DFT results

HfZrO4 (P21/m, #11) by PET-MAD-S 1.6 (machine-learned potential) → atomic volume 20.9 Å³/atom
Fe2GeS4 (I-42m, #121) by vdW-DF-cx → calculated Eg 0.00 eV; vs measured: Fe2GeS4 (Pnma): band gap 1.36 eV (direct)
AsTeCl (C2/m) by HSE06+D3(BJ) → calculated Eg 0.85 eV
LaPt5 (P6/mmm) by MACE-MPA-0 (machine-learned potential) → atomic volume 19.1 Å³/atom; vs measured: volume 18.42 Å³/atom (diffraction)
Al2BAs2Sb (Imm2, #44) by DFT-r2SCAN → calculated lowest direct bandgap 1.726 eV
TiSi2C3 (P3m1, #156) by DFT-r2SCAN (remark: without LO-TO splitting) → highest optical phonon frequency at Γ 834 cm⁻¹
TiCu2Ge (P4/mmm, #123) by rev-vdW-DF2 → average DOS within approximately ±0.2 eV of the Fermi level 0.604 states/eV per atom, mean carrier speed at the Fermi energy 3.462 10⁵ m/s
Sn4S7Se (R3m, #160) by DFT-r2SCAN → atomic volume 24.1 Å³/atom
BeHgS2 (P-4m2) by DFT-r2SCAN → electron band mass 0.19 m0
α-Ti (P63/mmc), -2.4% biaxial strain in the (10-10) plane by EAM (force field) (remark: without LO-TO splitting) → highest optical phonon frequency at Γ 340 cm⁻¹
SrSnS3 (R-3c) by DFT-HSE06 → frequency of the lowest Γ-point optical mode (negative values denote imaginary frequencies) -78.50 cm⁻¹
MgZn2O3 (I4/mmm), -1.6% biaxial strain in the (001) plane by DFT-HSE06 → calculated Eg 3.35 eV; vs measured: MgZn2O3 (alloy, P63mc): band gap 3.99 eV (film, optical transmission)
RbLiZnF6 (P312, #149), -1.5% strain applied along the [0001] axis by DFT (LDA) (remark: without LO-TO splitting) → highest optical phonon frequency at Γ 504 cm⁻¹
Sc2CuGa3 (P3m1, #156) by r²SCAN+SOC → heat of formation -0.64 eV atom⁻¹
CsRbLi2S2 (P4mm) by SG4 → frequency of the lowest Γ-point optical mode (negative values denote imaginary frequencies) 66.07 cm⁻¹, mean high-frequency relative permittivity 4.117, directionally averaged long-wavelength refractive index 2.029, birefringence (ne − no) -0.051
Cu2GaAlS4 (I-4) by DFT-PBEsol (remark: without LO-TO splitting) → highest optical phonon frequency at Γ 431 cm⁻¹
calcite CaCO3, under biaxial strain of +1.5% in the (10-10) plane by DFT-r2SCAN (remark: without LO-TO splitting) → highest optical phonon frequency at Γ 1438 cm⁻¹; vs measured: CaCO3 (calcite, R-3c): highest zone-centre phonon 1440 cm⁻¹ (powder, film, micro-Raman)
antimonselite (Sb2Se3), +2% axial strain along [001] at fixed cross-section by HSE06+D3 → calculated Eg 1.51 eV; vs measured: unstrained Sb2Se3 (orthorhombic, Pnma): band gap 1.2 eV
NbPO5 (P4/nmm) by MS1 → calculated Eg 3.75 eV
HgGaCl4 (P-1) by DFT (LDA) → heat of formation -1.12 eV atom⁻¹
Cu2HgSiSe4 (I-42m, #121) by r²SCAN50 → calculated lowest direct bandgap 3.369 eV
Ga4PAsSb2 (Pmm2, #25), -1.5% strain applied along the [010] axis by vdW-DF3-opt2 → strain energy Es 1.520 meV atom⁻¹, uniaxial normal stress (compression negative) -1.079 GPa
Zr2InAs (Cm, #8) by DFT-r2SCAN → atomic volume 22.5 Å³/atom
alpha-Si3N4, under biaxial strain of +1.5% in the (11-20) plane by DFT-PBEsol → strain energy Es 6.651 meV atom⁻¹, mean in-plane stress σ∥ (positive = tensile) 6.690 GPa
Cd2Hg3S2Te3 (R3m, #160) by DFT (LDA) → frequency of the lowest Γ-point optical mode (negative values denote imaginary frequencies) 16.46 cm⁻¹
CdBe2S2Se (Imm2, #44), +1.6% strain applied along the [100] axis by DFT-PBEsol → strain energy Es 1.468 meV atom⁻¹, uniaxial normal stress (compression negative) 1.625 GPa
Mg2KInS4 (I-42m, #121) by r²SCAN+D4 (remark: without LO-TO splitting) → highest optical phonon frequency at Γ 340 cm⁻¹
Ti2CSi (P63/mmc, #194), under biaxial strain of +1% in the (0001) plane by mBEEF → average DOS within approximately ±0.2 eV of the Fermi level 0.376 states/eV per atom, strain energy Es 2.382 meV atom⁻¹, mean in-plane stress σ∥ (positive = tensile) 3.308 GPa
Rb4Al3GaSi2Ge2 (Imm2, #44) by DFT-PBEsol (remark: doubtful: the gap is so narrow that the bands may be inverted) → hole conductivity effective mass (directional harmonic mean) 0.083 m0
KTl2TaO4 (Cm) by DFT-r2SCAN → frequency of the lowest Γ-point optical mode (negative values denote imaginary frequencies) 25.33 cm⁻¹, mean high-frequency relative permittivity 3.867, directionally averaged long-wavelength refractive index 1.966
AlGa3N2AsSb (Pmm2, #25) by DFT-PBEsol → heat of formation -0.10 eV atom⁻¹
BaSrPd2Ga2Sn4 (Amm2, #38) by PET-OMat-S (machine-learned potential) → B0 55 GPa